DFT results

Task: estimate the r2SCAN result for CdZn2HgSe2Te2 in Cmm2.
Answer: longest distance from Cd to its first shell of neighbours 2.810 Å

Q: What does TPSS give for CrN (chromium nitride) in P-6m2 (-2.4% biaxial strain in the (11-20) plane)?
A: The density of states within about 0.2 eV of the Fermi level is 0.723 states/eV per atom and the mean Fermi velocity is 3.342 10⁵ m/s.

Task: estimate the GFN1-xTB (tight binding) result for SiC in Pmma (remark: without LO-TO splitting).
Answer: top optical phonon 1036 cm⁻¹
When SiC (3-layer polytype, F-43m) is measured, the highest zone-centre phonon is 795 cm⁻¹ (Raman).

Q: What does LDA give for CGe3 in P-4m2?
A: The lowest optical phonon at the zone centre (negative if imaginary) is 98.63 cm⁻¹.

Task: estimate the SevenNet-0 (machine-learned potential) result for SrPbZr2O6 in Pmm2.
Answer: energy of formation -2.85 eV per atom

Task: estimate the PBE+D4 result for AgB2Mg in P-6m2 (at 6 GPa).
Answer: density of states within about 0.2 eV of the Fermi level 0.247 states/eV per atom and mean Fermi velocity 8.295 10⁵ m/s

Task: estimate the LDA result for O5PdSe2 in C2/c (-3% biaxial strain in the (010) plane).
Answer: energy relative to the unstrained cell 7.349 meV/atom and mean in-plane stress, positive in tension -3.350 GPa

Q: What does PBE give for ordered Ta0.75Nb0.25C in Pm-3m (remark: doubtful)?
A: The density of states within about 0.2 eV of the Fermi level is 0.342 states/eV per atom.

Task: estimate the PBEsol result for SbTe4 in P4/mcc.
Answer: volume 31.1 Å³ per atom

Q: What does LDA give for Mo3ReS8 in Imm2?
A: The volume is 16.7 Å³ per atom.

Task: estimate the MACE-MPA-0+D3(BJ) (machine-learned potential) result for ZrTiO4 in I41/amd (+1% biaxial strain in the (100) plane).
Answer: volume 12.7 Å³ per atom

Q: What does PET-OMat-S (machine-learned potential) give for Sb2Se3V3 in P-62m (+1.2% uniaxial strain along [0001])?
A: The energy relative to the unstrained cell is 0.582 meV/atom and the uniaxial stress, positive in tension is 0.896 GPa.

Q: What does GW (G₀W₀@PBE) give for BaHfO6SrTi in Pmm2?
A: The calculated band gap is 4.32 eV.

Q: What does r2SCAN give for cubic perovskite lead hafnate (started as Pmmm) (remark: doubtful: it includes the strain energy of another functional's geometry)?
A: The energy relative to the Pm-3m structure is -0.01 meV/atom.

Task: estimate the HSE06@PBE result for H2O (water) in P4_2nm.
Answer: calculated smallest direct gap 7.730 eV
In experiments on H2O (ice, P63/mmc), the optical gap is 7.4 eV (ultraviolet absorption edge).

Q: What does PET-OMat-S (machine-learned potential) give for GeSc2Te4 in Cmme?
A: The shear modulus (Hill average) is 28.44 GPa, the Young's modulus (Hill average) is 70.82 GPa, the highest zone-centre vibration of the computed cell is 239.2 cm⁻¹ and the energy relative to the I-4m2 order is 5.277 meV/atom.